ferroelectric orthorhombic zirconia (+0.5% equibiaxial strain in (010)) was studied in GLLB-SC, where its calculated E_gap equals 6.98 eV. As measured, unstrained ZrO2 (phase not stated) has a band gap of 5.6 eV (nominal reported gap).
Within vdW-DF-cx, Sr2ScNbO6 [C2/m] (remark: doubtful: it includes the strain energy of another functional's geometry) is found to have a formation enthalpy of -3.47 eV per atom.
BaIn2TeSe3 [C2, No. 5] was studied in HSE06, where its formation enthalpy equals -1.11 eV per atom.
Within r²SCAN, Ta3Mn [Cmmm] (remark: without LO-TO splitting) is found to have a top zone-centre optical mode of 252 cm^-1.
SrOBr [C2/m, No. 12] (under 1.5 GPa pressure) was studied in MS2, where its calculated lowest direct band-gap energy E_dir equals 3.465 eV.
Within r²SCAN, SiGeO4 [P1] (at 2 GPa) is found to have a lowest optical-branch frequency at the BZ center (negative for an imaginary mode) of 72.61 cm^-1.
TiRuAl2 [F-43m] (-1.2% biaxial strain in the (001) plane) was studied in MS2, where its calculated E_gap equals 0.43 eV.
ZrSiC2 [P63mc, No. 186] was studied in r²SCAN, where its ρ equals 4.444 g/cm^3, its average nearest-neighbor distance ⟨dNN⟩ equals 1.954 angstrom, its cell parameter a equals 3.374 angstrom and its average nearest-neighbor distance at the 4-coordinate Zr site equals 2.144 angstrom.
Within GGA-PBEsol, Tl2Ag2SeTe [P-6m2, No. 187] is found to have a G_VRH of 15.06 GPa, a Young's modulus (Voigt–Reuss–Hill average) of 40.09 GPa, a c11 of 88.54 GPa, a c12 of 60.13 GPa, a c13 of 25.31 GPa and a c33 of 31.84 GPa.
Within r²SCAN, RuAl2 [Fddd] (-3% biaxial strain in the (001) plane) is found to have a distance from ruthenium to the furthest atom in its first coordination sphere of 2.632 angstrom and a strain perpendicular to the (001) plane of 1.510 %.
LuHOSe [P21/m, No. 11] was studied in r2SCAN+D3(BJ), where its average high-frequency dielectric constant equals 5.125 and its n_avg (long-wavelength limit, mean over directions) equals 2.264.
MgB2C2 [Pnnm, No. 58] (under 10 GPa pressure) was studied in GGA-PBEsol (remark: without LO-TO splitting), where its top zone-centre optical mode equals 1198 cm^-1.
La2PtSi3 [C2, No. 5] was studied in MACE-MPA-0 (machine-learned potential), where its frequency of the highest optical mode at Γ in the computed cell equals 371.7 cm^-1.
Within DD-r2SCANH, wurtzite cadmium selenide [P63mc, No. 186] (under uniaxial strain of -2.25% in the [11-20] direction) is found to have a calculated E_gap of 1.59 eV. When unstrained CdSe (wurtzite, P63mc) is measured, the band gap is 1.75 eV (298 K).
H3BOF4 [P-1, No. 2] (under 4.5 GPa pressure) was studied in r2SCAN+D3(BJ), where its lowest optical-branch frequency at the BZ center (negative for an imaginary mode) equals 103.9 cm^-1.
Within PET-OMat-S (machine-learned potential), RbKS [F-43m, No. 216] is found to have a lowest optical-branch frequency at the BZ center (negative for an imaginary mode) of 99.50 cm^-1, a mean κ_lat (T = 300 K) of 1.592 W/mK and a Tr(κL)/3 at 300 K with zero isotopic mass variance of 1.595 W/mK.
Within PET-OMat-S (machine-learned potential), clinosafflorite (cobalt diarsenide) is found to have a mean κ_lat (T = 300 K) of 19.22 W/mK and a Tr(κL)/3 at 300 K with zero isotopic mass variance of 19.22 W/mK. Experiment gives it a thermal conductivity of 11.7 W/(m K) (polycrystal, 300 K, total thermal conductivity).
Within r²SCAN, AgInS2 [P3m1] (on the lattice of AgInSe2) is found to have an average vF of 2.689 10⁵ m/s.
Within MS-PBEl, VFeF6 [R-3] (-2% biaxial strain in the (0001) plane) is found to have a net spin moment of 0.38 μB per atom.
Within AM05, HfZrMn4 [F-43m, No. 216] (under uniaxial strain of -0.5% in the [110] direction) is found to have a density of states within about 0.2 eV of the Fermi energy of 1.095 states/eV per atom, a DOS spin polarization near EF of 36.52 % and a largest atomic spin magnetic moment of 0.812 Bohr magnetons.
Within r²SCAN, La2AuAg3 [Pmm2, No. 25] (under 4 GPa pressure) is found to have an average volume per atom of 23.1 Å^3/atom.
Within r²SCAN, ScAgSnS3 [Cmc21, No. 36] is found to have a formation enthalpy of -1.11 eV per atom.
Within GGA-PBEsol, Ag2CaSnCl6 [R3, No. 146] is found to have an average volume per atom of 25.5 Å^3/atom.
Within GGA-PBEsol, HfNb3C2N2 [P3m1, No. 156] is found to have a G_VRH of 168.8 GPa, a Young's modulus (Voigt–Reuss–Hill average) of 423.4 GPa, a c11 of 497.6 GPa, a c12 of 129.5 GPa, a c13 of 185.0 GPa and a c33 of 620.8 GPa.